Computed values

* BaMoP2O8 in C2/m, +1.6% biaxial strain in the (001) plane: LDA (remark: doubtful: differences from other cells or methods may come from unequal k-meshes, smearings or other settings) largest atomic spin magnetic moment 1.012 Bohr magnetons [measured: unstrained BaMoP2O8 (monoclinic yavapaiite-type, C2/m): ordered moment 1.42 μB (for Mo, 1.5 K, neutron powder diffraction)]